DFT results

crystal  space group  case  expt.  method  computed band gap [eV]
wurtzite MgTe  P63mc  pressurized to 1.5 GPa  MgTe (β, wurtzite, P63mc) at ambient pressure: band gap = 3.49 eV (direct)  hybrid DFT (HSE06)  3.33
PbCdSSe  P63mc  uniaxial strain ε = -0.75% along [0001]  -  GLLB-SC  2.18
CsScMo2O8  P-3m1  uniaxial strain ε = +1% along [1-100]  -  HSEsol  5.07
CoPd2Ni3  Amm2  -  -  DFT (LDA)  0.00
MgPbO2  P4/nmm  uniaxial strain ε = +1.6% along [001]  -  DFT (LDA)  1.70
Hf2TiSnS8  Cm  +3% biaxial strain in the (100) plane  -  PBE+D3(BJ)  0.21
GaAlO3  R3c  uniaxial [0001] strain of -3%, laterally clamped  GaAlO3 (alloy, R-3c): band gap = 6.45 eV (film, XPS energy-loss onset)  HSE06@PBE  5.53
Cd4S2SeTe  Pm  pressurized to 1.5 GPa  -  DFT (PBEsol)  0.25